r2SCAN meta-GGA run on intermetallic LiRhAl2 in Fm-3m finished: volume = 13 Å³ per atom [lab value: volume = 13.35 Å³/atom (diffraction)]